RuAg2O2F4 (#12), biaxially strained by -3% in the (010) plane by r²SCAN => average volume per atom 14.1 Å3/atom
MgLaLuO4 (#39), pressurized to 4 GPa by GGA-PBEsol => electron effective mass 1.17 m₀
VWSiC3 (#156) by r²SCAN => formation energy 0.12 eV atom⁻¹
1T-Sc2CCl2 by rVV10 => formation energy -1.73 eV atom⁻¹
CdScSbS (#160) by WC (remark: doubtful: the gap is so narrow that the bands may be inverted) => hole conductivity effective mass (directional harmonic mean) 1.251 m₀
BaCaTe2 (P4/mmm) by vdW-DF-C09 => average volume per atom 37.3 Å3/atom
WCrPd4 (P4/mmm) by PET-OMat-S (machine-learned potential) (remark: not the ground state) => average volume per atom 14.8 Å3/atom
Au3Cu (#221) by GGA-PBEsol => compression modulus 174 GPa
C2H8N6NiS2 (#14), pressurized to 1 GPa by HSE => calculated E_gap 3.24 eV
dolomite CaMgC2O6 (R-3), -0.8% uniaxial strain along [11-20] by evGW0@r²SCAN => calculated E_gap 9.17 eV
CuGa2Te4 (#111) by PET-OMAD-S (machine-learned potential) => average volume per atom 28.3 Å3/atom
GaAl3P2As2 (#38) by TASK => calculated min. direct gap 2.407 eV
TiMoTaO6 (P-31c), -3% uniaxial strain along [11-20] by HSE => highest spin moment of any atom 2.504 Bohr magnetons
YMn2P2 (#139) by GGA-PBEsol => formation energy -1.05 eV atom⁻¹
HfNbSiGe (#11) by r²SCAN => volumetric mass density 9.243 g cm⁻³, average nearest-neighbor distance 2.568 Å, unit-cell edge length a 5.166 Å, cell parameter along the b axis 3.732 Å, unit cell dimension c 7.381 Å, angle between the a and c axes of the conventional cell 110.0 degrees
CsAuMnTe2 (#67), two-up, one-down spin sequence by HSE => highest spin moment of any atom 4.427 Bohr magnetons
beta-tin monosulfide (#63), (010) plane strained biaxially by +2%, remaining dimensions unchanged by GGA-PBEsol (remark: doubtful) => hole conductivity effective mass (directional harmonic mean) 0.105 m₀; vs measured: unstrained SnS (orthorhombic, Pnma): hole mass 0.95 m_e (density-of-states)
PdCu2Al3 (#123) by MACE-MPA-0 (machine-learned potential) => lowest optical phonon frequency at Γ (imaginary shown as negative) 87.88 cm⁻¹
Ni2Cu2InSn (#187) by HSE => electronic density of states near the Fermi level (within about 0.2 eV) 0.261 states/eV per atom
Nb4Al3 (I4/mmm) by GGA-PBEsol => average volume per atom 17.0 Å3/atom
ZrMnIrSn (#216), at the lattice parameters of TiMnIrSn by optB88-vdW+SOC => highest spin moment of any atom 0.000 Bohr magnetons
dinickel silicide (#225) by GW (G0W0 from PBEsol) => calculated E_gap 0.00 eV; vs measured: Ni2Si (Pnma): band gap 0 eV (metallic, no gap)
LaPtAu2 (#15), pressurized to 4.5 GPa by HSE => calculated E_gap 0.00 eV
SrO2 (Pnma), at 10 GPa by PBEsol+D3 => electron effective mass 1.13 m₀
CaTeO4 (I41/a) by GGA-PBEsol => average volume per atom 13.0 Å3/atom; vs measured: CaTeO4 (Pna21): volume 16.87 Å³/atom (293 K, diffraction)
ScNi2Cd (#225) by TM => formation energy -0.27 eV atom⁻¹
C2H4N2O2 (#14), pressurized to 3 GPa by DFT-LDA => electron effective mass 1.24 m₀
gallium tantalate (#65) by GGA-PBEsol => average volume per atom 10.9 Å3/atom
triclinic silver dimolybdate by r²SCAN (remark: doubtful) => hole conductivity effective mass (directional harmonic mean) 1.958 m₀
Au3AgIn3Bi2 (#20), at the lattice parameters of Au3AgIn3Sb2 by r²SCAN+SOC => electronic density of states near the Fermi level (within about 0.4 eV) 0.327 states/eV per atom
Pb4CaO5 (I4/m) by r²SCAN => C13 44.37 GPa, C33 118.1 GPa, C44 35.15 GPa, Poisson's ratio νH in the Hill approximation 0.269, longitudinal wave speed cL in a polycrystal 3.066 km/s, aggregate shear-wave velocity VS 1.725 km/s
lithium hexahydridoplatinate(IV) (#225), -2% uniaxial strain parallel to [110] by vdW-DF-C09 => energy difference ΔE with respect to the unstrained lattice 0.744 meV per atom, uniaxial stress (+ tensile, − compressive) -1.525 GPa